{"formula": "Ti2Rh3", "sg": "I4/mmm", "xc": "DFT-HSE06", "computed bandgap [eV]": 0.00}
{"formula": "Ta2Sn3S2Se8", "sg": "P3m1", "case": "S-site Br (next to 3 Ta), 1 in every 6 substituted", "xc": "r2SCAN+D3(BJ)", "D(E) averaged from about 0.4 eV below to about 0.4 eV above EF [states/eV per atom]": 0.287}
{"formula": "RhTeBr", "sg": "P3m1", "xc": "rVV10", "V/N [A^3/atom]": 25.8}
{"formula": "Ta2W3S10", "sg": "Cm", "xc": "r2SCAN+D3(BJ)", "D(E) averaged from about 0.4 eV below to about 0.4 eV above EF [states/eV per atom]": 0.302}
{"formula": "AsSeCl", "sg": "P21/m", "case": "2D sheet, 1-layer", "xc": "PBEsol+D3(BJ)", "cleaving energy [J m-2]": 0.42}
{"formula": "Pd5Ag", "sg": "P4/mmm", "case": "neutral vacancy on the Pd sublattice (site 3 of 3), 54-atom cell, Pd-rich growth conditions", "xc": "DFT-PBEsol", "formation energy [eV]": 1.48}
{"formula": "ordered Hf0.5Zr0.5S1.75Se0.25", "sg": "Cm", "case": "2D sheet, 1-layer", "xc": "r2SCAN+D3(BJ)", "electron affinity χ [eV]": 5.16}
{"formula": "ScTaCo2Bi2", "sg": "Pmn21", "case": "(100)-oriented surface, d_slab = 8.6 Å", "xc": "DFT-HSE06", "computed min. direct gap [eV]": 0.680}
{"formula": "HfPtAl", "sg": "P-62m", "xc": "DFT-PBEsol", "remark": "doubtful: the cells may differ in a second way, such as a distortion that only some of them made, so their differences needn't come from the stated change", "power reflection coefficient at 589 nm [%]": 58.57, "589 nm refractive index": 3.865, "imaginary refractive index (589 nm)": 3.694, "193 nm refractive index": 1.728, "imaginary refractive index (193 nm)": 2.267}
{"formula": "Ba2Lu2O5", "sg": "C2/m", "xc": "mBJ", "computed bandgap [eV]": 5.05}
{"formula": "NbPtS4", "sg": "P-3m1", "case": "S-site Sb (next to 3 Nb), 1 in every 16 substituted", "xc": "OFR2", "D(E) averaged from about 0.4 eV below to about 0.4 eV above EF [states/eV per atom]": 0.332}
{"formula": "Cs2TaF2Br4", "sg": "C2/m", "case": "(110)-oriented surface, d_slab = 6.1 Å", "xc": "BEEF-vdW", "D(E) averaged from about 0.2 eV below to about 0.2 eV above EF [states/eV per atom]": 0.586}
{"formula": "PbGeTeO6", "sg": "P312", "xc": "DFT-r2SCAN", "cell length a [Å]": 5.102, "length of lattice vector c [Å]": 5.481, "expt.": "a = 5.088, c = 5.448 Å (trigonal layered, ordered Ge/Te octahedra, powder X-ray diffraction)"}
{"formula": "Sc2Cu2Zn3", "sg": "C2/m", "xc": "DFT-r2SCAN", "minimum distance between any two atoms [Å]": 2.478}
{"formula": "SrZnBiSb", "sg": "I4/mmm", "case": "(100)-oriented surface, d_slab = 11.2 Å", "xc": "DFT-r2SCAN", "computed bandgap [eV]": 0.00}
{"formula": "LiAuH2", "sg": "R-3m", "case": "(11-20)-oriented surface, d_slab = 11.0 Å", "xc": "rev-vdW-DF2", "remark": "doubtful: it includes the strain energy of another functional's geometry", "surface energy per unit area [J m-2]": 0.49}
{"formula": "Sc2ZrCo3", "sg": "P4/mmm", "case": "(101)-oriented surface, d_slab = 11.8 Å", "xc": "DFT-PBEsol", "net magnetic moment μ [Bohr magnetons per atom]": 0.11}
{"formula": "MgSc4Ir2Cu", "sg": "R-3m", "xc": "DFT-r2SCAN", "cell length a [Å]": 4.629, "length of lattice vector c [Å]": 22.78}
{"formula": "HfO2", "sg": "P42/nmc", "case": "(101) surface, 8.8 Å film", "xc": "DFT-PBEsol", "ionization potential [eV]": 6.81}
{"formula": "CuIn2AsTe2", "sg": "I-4m2", "case": "neutral Cu-on-In antisite defect, 30-atom supercell, referenced to the pure elements", "xc": "DFT-PBEsol", "formation energy [eV]": 1.06}
{"formula": "wolframite-type MgWO4", "sg": "P2/c", "case": "Ti substituting for W, 1 in 8", "xc": "DFT-r2SCAN", "remark": "doubtful: two programs disagree under PBEsol", "substitution energy E_sub [eV]": 2.19}
{"formula": "Al3PO7", "sg": "R3m", "case": "neutral vacancy on the Al sublattice, calculated in a cell of 33 atoms", "xc": "MS-B86bl", "total spin magnetic moment of the cell [μB]": 3, "maximum site-projected spin moment [μB]": 0.621}
{"formula": "CoPt2Cu", "case": "(110) thin film, t ≈ 8 Å, outermost Co atoms replaced with Rh", "xc": "vdW-DF2", "net magnetic moment μ [Bohr magnetons per atom]": 0.48}
{"formula": "ZrSnTe4", "sg": "P2/m", "case": "2D sheet, 2L", "xc": "rMS-RPBEl", "work function [eV]": 5.18}